[DFT-PBEsol] FeAg₃F₇ (Cmmm): formation enthalpy = -1.38 eV/atom
[MACE-MPA-0 (machine-learned potential)] FeCo₂Ir₂ZnGa₂ (Imma): average volume per atom = 13.0 Å³ per atom
[PET-OMat-S (machine-learned potential)] Si7Ge2Sn5 (R3m), -2.4% biaxial strain in the (10-10) plane, other dimensions held: strain energy per atom = 14.28 meV atom⁻¹, avg. in-plane stress (+ = tension) = -3.815 GPa
[r2SCANh] K₂S₅ (C2/m): theoretical band-gap energy = 2.25 eV
[hybrid DFT (HSE06)] Al₂TaN₃O (Immm): formation enthalpy = -0.44 eV/atom
[LC-ωPBE] HgMg₅Se₄Te₂ (P3m1): theoretical E_g (direct) = 6.031 eV
[r2SCAN+D3(BJ)-ATM] BaSrPdAg₃Ga₄ (I2₁2₁2₁), +3% uniaxial strain along [001]: theoretical band-gap energy = 0.00 eV
[HSE06+D3] beta-O, +1% biaxial strain in the (0001) plane (remark: doubtful: two programs disagree under rVV10): hole eff. mass (directional harmonic avg.) = 4.947 m0
[DFT-PBEsol] RhAu₈ (I4/mmm), +1.5% uniaxial strain along [001]: density of states within about 0.2 eV of the Fermi energy = 0.483 states/eV per atom, strain energy per atom = 0.237 meV atom⁻¹, uniaxial stress σ (positive in tension) = 0.612 GPa
[DFT (LDA)] PCl₅ (P2₁/c) (remark: doubtful): hole eff. mass (directional harmonic avg.) = 9.131 m0
[BEEF-vdW] Cd4Zn2Se5Te (P3m1): average volume per atom = 29.4 Å³ per atom
[DFT (LDA)] Sc₃Ag₃VSe₈ (R3̄m): theoretical band-gap energy = 0.00 eV
[r2SCAN+rVV10] Ti3In (Cmcm): theoretical band-gap energy = 0.00 eV
[PET-MAD-S 1.6 (machine-learned potential)] TaNb₃As₂N₂ (Cm): formation enthalpy = -0.83 eV/atom
[hybrid DFT (HSE06)] Cu2InGaS4 (I-42m), at 3 GPa: average volume per atom = 19.4 Å³ per atom
[DFT (r2SCAN)] Mg₂AgAlTe₄ (I4̄2m): elastic modulus C33 = 53.38 GPa, elastic modulus C44 = 20.82 GPa, VRH Poisson's ratio = 0.337, v_L (polycrystal) = 3.725 km/s, transverse wave speed c_T in a polycrystalline solid = 1.847 km/s, Θ_D (elastic) = 194.0 K
[PET-OMat-S (machine-learned potential)] La₂YNi₉ (R3̄m): incompressibility = 118 GPa
[DFT (r2SCAN)] La2CoAg (R3m): energy per atom referenced to the P21/m structure = 90.58 meV atom⁻¹
[DFT (r2SCAN)] Mn₂Ni₅Si (Pbam): total magnetic moment per atom = 1.25 μ_B/atom
[DFT (r2SCAN)] wurtz-kesterite Cu₂ZnSiS₄: electron band mass = 0.24 m0
[RPA@r2SCAN] Mg₃MoO₆ (C2/m): formation enthalpy = -2.52 eV/atom
[DFT-PBEsol] MnGe₂SSe₂ (Imm2): total magnetic moment per atom = 0.83 μ_B/atom
[hybrid DFT (HSE06)] Rh₆PdCu (C2/m), +0.75% biaxial strain in the (001) plane: density of states within about 0.4 eV of the Fermi energy = 0.882 states/eV per atom
[HSE12s] Hf₅Ti₃Ta₆ (Pm), on the lattice of Hf5Ti3Mo6: density of states within about 0.4 eV of the Fermi energy = 0.929 states/eV per atom
[DFT-PBEsol] FeNbF₆ (Fm3̄m), at 3 GPa: total magnetic moment per atom = 0.38 μ_B/atom
[DFT (r2SCAN)] CoNi₃ (I4/mmm), on the lattice of PtNi3: elastic modulus C13 = 98.33 GPa, elastic modulus C33 = 183.6 GPa, elastic modulus C44 = 83.47 GPa, largest local spin magnetic moment μ_spin = 2.167 μB, VRH Poisson's ratio = 0.349 [expt.: unstrained CoNi3 (alloy, Fm-3m): ordered moment 1.9 μB (for Co, neutron diffuse scattering)]
[DFT (r2SCAN)] HfTi2C4 (Immm): formation enthalpy = -0.19 eV/atom
[r2SCAN+rVV10] Pt₂Se₃ (Cmcm): ρ = 8.891 g/cm³, mean NN distance = 2.467 angstrom, unit-cell edge length a = 5.588 angstrom, lattice parameter b = 13.02 angstrom, c = 6.441 angstrom, average Pt-site bond length (4 nearest neighbors) = 2.487 angstrom
[rev-vdW-DF2] SiCl₃ (R3̄), at 1 GPa: strong-absorption edge at α = 10 × 10⁴ cm⁻¹ = 5.096 eV, optical reflectance for 589 nm light = 9.843 %, refractive index n (λ = 589 nm) = 1.914, absorption index k at 589 nm = 0.000, refractive index n (λ = 193 nm) = 2.262, absorption index k at 193 nm = 0.469
[PBEsol+SOC] Na₂Zn₂GeSn (P6̄m2): density of states within about 0.2 eV of the Fermi energy = 0.304 states/eV per atom
[DFT (r2SCAN)] Ba3HfTi2O9 (Amm2), -0.75% biaxial strain in the (010) plane: theoretical E_g (direct) = 3.305 eV
[HSE06+D3] SbNS2Cl6 (Immm), at 4 GPa: theoretical band-gap energy = 2.36 eV